- Sn₂Si₅C (No. 8), (010) surface plane, 7.7 Å film: hybrid DFT (HSE06) (remark: doubtful: it includes the strain energy of another functional's geometry) surface energy σ 1.24 J/m²
- Ca₂RhPt₃ (No. 166), neutral vacant rhodium site, 24-atom cell, from the pure elements: DFT (LDA) (remark: doubtful: it includes the strain energy of another functional's geometry) E_form 1.91 eV
- Zr2PdSe6 (C2/m): DFT (r2SCAN) volume 21.9 Å^3/atom
- Na₂MgCoF₆ (No. 146): hybrid DFT (HSE06) volume 11.9 Å^3/atom
- In2GaAl3P6 (Pm), Ge substituting for In (site 2 of 2), 1 in 4: hybrid DFT (HSE06) (remark: doubtful: it includes the strain energy of another functional's geometry) energy of substitution 1.44 eV
- Mg₃Pt₄Zn (No. 139), neutral vacant zinc site, 32-atom cell, from the pure elements: DFT-PBEsol (remark: doubtful) E_form 2.13 eV
- SrAuZnGa2 (I-4m2), neutral Ga vacancy, 25-atom cell, from the pure elements: DFT (r2SCAN) E_form 1.21 eV
- Nb2V2C3 (C2/m): DFT-PBEsol volume 11.2 Å^3/atom
- PtPdTe₃Se, neutral vacant selenium site in a sheet, 24-atom cell, from the pure elements: BEEF-vdW (remark: doubtful) E_form 0.42 eV
- La₅Ag₂Sb (No. 140), neutral vacant lanthanum site (12-fold site), 32-atom cell, from the pure elements: DFT (r2SCAN) E_form 1.27 eV
- CoAu8 (I4/mmm): DFT-PBEsol (remark: not the ground state; without LO-TO splitting) highest optical phonon frequency at Γ 151 cm⁻¹
- CrRh₃ (No. 221): DFT-PBEsol lattice parameter a 3.739 angstrom
- Na₂Fe₂OSe₂ (No. 139), (100) surface plane, 8.0 Å film: DFT-PBEsol DOS within ~0.2 eV of EF 0.456 states/eV per atom, spin polarization P close to the Fermi level -57.24 %, largest atomic spin magnetic moment 3.241 Bohr magnetons
- Cs₂KCrBr₆ (No. 225), (110) surface plane, 7.9 Å film: DFT (r2SCAN) electron affinity (EA) 3.88 eV
- Ba2CdSe2F2 (P-4m2), neutral Ba vacancy, 28-atom cell, from the pure elements: PET-OMat-S (machine-learned potential) E_form 6.73 eV
- PtAg₁₅ (No. 187), neutral vacant silver site (site 1 of 5), 32-atom cell: DFT-PBEsol DOS within ~0.4 eV of EF 0.301 states/eV per atom
- WMoSe₃Te (No. 187), neutral vacant selenium site (site 1 of 3), 48-atom cell, from the pure elements: DFT (r2SCAN) (remark: doubtful: it includes the strain energy of another functional's geometry) E_form 3.23 eV
- W₂IrPt (No. 123), neutral interstitial boron atom, 36-atom cell, from the pure elements: DFT-PBEsol (remark: doubtful) E_form 0.84 eV
- BaIn2P2 (C2/m): DFT (r2SCAN) volume 28.1 Å^3/atom [lab value: BaIn2P2 (P21/m): volume = 26.92 Å³/atom (90 K, diffraction)]
- Co₅PdNi₆ (No. 65): DFT-PBEsol calculated Eg 0.00 eV
- lithium aluminate (No. 141), zinc substituting for aluminum, 1 in 10: DFT-PBEsol net spin magnetic moment per cell 0.999 Bohr magnetons, largest atomic spin magnetic moment 0.166 Bohr magnetons
- Rb2KCu3P2 (R-3m): hybrid DFT (HSE06) volume 25.8 Å^3/atom
- Mg₂CdZnO₄ (No. 121): MACE-MPA-0 (machine-learned potential) (remark: without LO-TO splitting) highest optical phonon frequency at Γ 486 cm⁻¹
- Sc3Ru2Cu (P4/mmm), (110) surface, 9.1 Å film: vdW-DF-C09 (remark: doubtful: it includes the strain energy of another functional's geometry) surface energy σ 2.19 J/m²